Calculated properties

Ge₂O₆Zr (Cm) | rigid-ion Morse (force field) (remark: doubtful) | atomic volume: 10.9 Å3/atom
NiAs-type CuSn (P6₃/mmc), (101̄0) biaxial strain, ε = -1.2% | PET-OMAD-S (machine-learned potential) | atomic volume: 18.0 Å3/atom [measured: unstrained CuSn (P63/mmc): volume = 19.33 Å³/atom (diffraction)]